Simulation summary

formula  symmetry  system  theory  remark  result  expt.
MgAg₂SnS₄  I4̄2m, #121  -  DFT-r2SCAN  -  computed band gap 0.97 eV  -
Ca₁₀MgCd  I4/mmm, #139  -  rev-vdW-DF2  -  computed band gap 0.00 eV  -
TaNbN  P4/nmm  -  optPBE-vdW  -  formation energy -0.77 eV/atom  -
LaCo₂Ga₂B  P4/mmm, #123  under +3.38% shear between [100] and [001]  DFT-r2SCAN  -  lowest optical phonon at the zone centre (negative if imaginary) 108.2 cm⁻¹  -
In2Al2AsP3  P-4m2  -  DFT-r2SCAN  -  density 3.974 g/cm³; mean distance to the nearest neighbour 2.457 Å; lattice constant a 4.052 Å; lattice constant c 11.49 Å; mean distance from the P site to its 4 nearest neighbours 2.492 Å  -
MoNi2  Fd-3m  on the lattice of NbNi2  DFT-PBEsol  without LO-TO splitting  highest zone-center phonon frequency 390 cm-1  -
ScV₃O₆  R3, #146  -  PBEsol+DMFT  -  computed band gap 0.00 eV  -
Hf₄AsPTe₄  C2/m, #12  -  rVV10  -  density of states within about 0.4 eV of the Fermi level 0.354 states/eV per atom; shear modulus (Hill average) 27.03 GPa; Young's modulus (Hill average) 67.32 GPa; highest zone-centre vibration of the computed cell 324.3 cm⁻¹; energy of mixing from Hf2PTe2 and Hf2AsTe2 in the R-3m structure 0.804 meV/atom; Poisson's ratio (Hill average) 0.245  -
AgAlSnS₄  I4̄, #82  (001) in-plane biaxial strain of +0.8%  DFT-PBEsol  -  static dielectric constant 9.6  -
CdHg₂Zn₂Te₅  Imm2, #44  -  DFT-r2SCAN  -  lowest optical phonon at the zone centre (negative if imaginary) 15.02 cm⁻¹; mean lattice thermal conductivity at 300 K 1.121 W/(m K); mean lattice thermal conductivity at 300 K with a single isotope of each element 1.135 W/(m K)  -
tetragonal rutile tin dioxide  -  -  DFT (LDA)  without LO-TO splitting  highest zone-center phonon frequency 758 cm-1  highest zone-centre phonon = 779.5 cm⁻¹ (rutile, powder, 80 K, Raman spectroscopy)
SnPtS₄  Imma, #74  in the SnPtSe₄ lattice  DFT-HSE06  -  computed band gap 1.80 eV  -